{"compound": "Be2SrP2", "space_group": "P-3m1, #164", "method": "PBEsol", "formation enthalpy [eV per atom]": -0.71}
{"compound": "Co2Pt2CuAl", "space_group": "P4mm", "method": "r2SCAN", "average volume per atom [Å³/atom]": 13.0}
{"compound": "GaAgSe2O8", "space_group": "C2/m, #12", "system": "-2% biaxial strain in the (001) plane", "method": "r2SCAN", "frequency of the lowest Γ-point optical mode (negative values denote imaginary frequencies) [cm^-1]": 48.26, "average ε∞": 3.305, "polarization-averaged long-wavelength refractive index": 1.818}
{"compound": "ZrHf2S2TeSe3", "space_group": "Cm, #8", "method": "HSE06+D3(BJ)", "remark": "doubtful: it includes the strain energy of another functional's geometry", "mixing enthalpy with respect to C2/m Hf2ZrS2Se4 and C2/m Hf2ZrS2Te4 [meV/atom]": 8.999}
{"compound": "HgCuAgGeSe4", "space_group": "I-4, #82", "method": "PET-OMAD-S (machine-learned potential)", "remark": "without LO-TO splitting", "highest phonon wavenumber at q = 0 (without LO–TO splitting) [cm^-1]": 253}
{"compound": "AuRh2Co", "space_group": "I-4m2, #119", "method": "LDA", "remark": "doubtful: it includes the strain energy of another functional's geometry", "formation enthalpy [eV per atom]": 0.28}
{"compound": "GaNi2Ca", "space_group": "R-3m, #166", "method": "PET-OMat-S (machine-learned potential)", "Voigt–Reuss–Hill shear modulus [GPa]": 29.10, "VRH Young's modulus [GPa]": 76.01, "elastic tensor component C11 [GPa]": 162.7, "elastic tensor component C12 [GPa]": 73.71, "elastic tensor component C13 [GPa]": 21.69, "elastic tensor component C33 [GPa]": 83.04}
{"compound": "ZnSnF6", "space_group": "R-3", "method": "r2SCAN", "remark": "doubtful: two programs disagree under PBEsol", "lattice constant a [Å]": 5.139, "measured": "a = 5.216, c = 13.801 Å (powder)"}
{"compound": "RuZrBr6", "space_group": "P31m, #157", "method": "LDA", "average volume per atom [Å³/atom]": 26.6}
{"compound": "Sn2Au2Ca", "space_group": "P2_1/m, #11", "system": "on the lattice of BaAu2Sn2", "method": "LDA", "D(E) averaged from about 0.2 eV below to about 0.2 eV above EF [states/eV per atom]": 0.470}
{"compound": "RbAsF4", "space_group": "C2, #5", "method": "PBEsol", "remark": "doubtful", "lattice constant a [Å]": 8.007}
{"compound": "LuCaSe2", "space_group": "R-3m, #166", "method": "LDA", "D(E) averaged from about 0.2 eV below to about 0.2 eV above EF [states/eV per atom]": 0.355, "⟨vF⟩ [10⁵ m/s]": 6.485}
{"compound": "NiMg2", "space_group": "I4/mcm, #140", "method": "N12-SX", "calculated band gap Eg [eV]": 0.00}
{"compound": "NbWS2Se2", "space_group": "P-6m2, #187", "method": "GFN1-xTB (tight binding)", "remark": "without LO-TO splitting", "highest phonon wavenumber at q = 0 (without LO–TO splitting) [cm^-1]": 433}
{"compound": "TiYNO2", "space_group": "I2_12_12_1, #24", "method": "HSE06", "calculated band gap Eg [eV]": 2.51}
{"compound": "AgNiY2", "space_group": "Amm2, #38", "system": "+6.75% shear strain between [001] and [100]", "method": "r2SCAN", "average nearest-neighbour interatomic distance [Å]": 2.832, "minimum distance from Y to its nearest neighbors [Å]": 2.928, "longest Y bond length in the first coordination shell [Å]": 3.117}
{"compound": "MnCs2Cl5Br", "space_group": "I4mm, #107", "method": "PBEsol", "elastic tensor component C44 [GPa]": 7.30, "largest single-site spin moment (m_max) [μ_B]": 2.804, "Hill-averaged Poisson ratio": 0.266, "polycrystalline longitudinal elastic wave velocity vl [km/s]": 2.354, "speed of sound (shear waves, polycrystal) [km/s]": 1.329, "θD from elastic constants [K]": 142.5}
{"compound": "Ag2CaSe2", "space_group": "P-3m1, #164", "method": "vdW-DF-C09", "average electron effective mass [mₑ]": 0.10}
{"compound": "Al6PAs5", "space_group": "P-4m2, #115", "method": "r2SCAN", "lattice constant a [Å]": 3.990, "lattice parameter c [Å]": 16.92, "calculated density [g/cm^3]": 3.498, "average nearest-neighbour interatomic distance [Å]": 2.438, "minimum distance from As to its nearest neighbors [Å]": 2.451, "longest As bond length in the first coordination shell [Å]": 2.453}
{"compound": "Ga4Al3PAs6", "space_group": "R3m", "method": "r2SCAN", "mh* (harmonic average over directions) [mₑ]": 0.203}
{"compound": "Na2SrGeCl6", "space_group": "R3", "method": "PBEsol", "remark": "doubtful", "average electron effective mass [mₑ]": 1.77}
{"compound": "Na3HF2", "space_group": "Immm", "system": "+1.6% uniaxial strain along [001], other dimensions held", "method": "r2SCAN", "average nearest-neighbour interatomic distance [Å]": 2.314, "minimum distance from H to its nearest neighbors [Å]": 2.321, "longest H bond length in the first coordination shell [Å]": 2.377}
{"compound": "InRhMn2", "space_group": "F-43m, #216", "method": "r2SCAN+rVV10", "remark": "not the ground state", "formation enthalpy [eV per atom]": -0.33}
{"compound": "CdMgSSe", "space_group": "P3m1, #156", "method": "GW (G₀W₀@r2SCAN)", "calculated smallest valence-to-conduction band gap at the same k-point [eV]": 2.532}